DFT results

As measured, In0.25Ga0.75N (alloy, P63mc) has a band gap of 2.55 eV (film, 105 nm, 295 K, optical transmission). We ran LDA on famatinite-type In0.25Ga0.75N and found that its calculated energy gap is 1.1 eV.
We ran r2SCAN on Ti2Ni3Al (space group P4/mmm) (lattice fixed to that of Ti2Ru3Al) and found that its N(E) within ~0.2 eV of E_F is 1.020 states/eV per atom.
In experiments on SnTe (Fm-3m), the volume is 31.55 Å³/atom (diffraction). We ran MS2 on SnTe (tin monotelluride) (space group R3m) and found that its volume is 31 Å³ per atom.
We ran r2SCAN on AgAlTe2 (silver aluminium telluride) (space group Pmn2_1) (+0.8% (100) biaxial strain) and found that its strain energy E_s is 0.851 meV per atom and its avg. in-plane stress (+ = tension) is 0.552 GPa.
We ran r2SCAN on Zr4NiSn (space group I422) and found that its volume is 21 Å³ per atom.
We ran r2SCAN on RbHI2 (space group I4/mcm) (remark: without LO-TO splitting) and found that its highest optical phonon frequency at Γ is 756 cm-1.
We ran MACE-MPA-0+D3(BJ) (machine-learned potential) on CsSnGaCl6 (space group P312) and found that its G_VRH is 2.41 GPa, its VRH-averaged elastic modulus E is 6.88 GPa, its elastic modulus C11 is 25.42 GPa, its elastic modulus C12 is 23.15 GPa, its elastic modulus C13 is 12.35 GPa and its elastic modulus C33 is 15.53 GPa.
When KBa2BiO5 (space group Immm) (-3% biaxial strain parallel to (010), zero out-of-plane strain) is calculated with PBEsol, the calculated smallest valence-to-conduction band gap at the same k-point is 1.958 eV.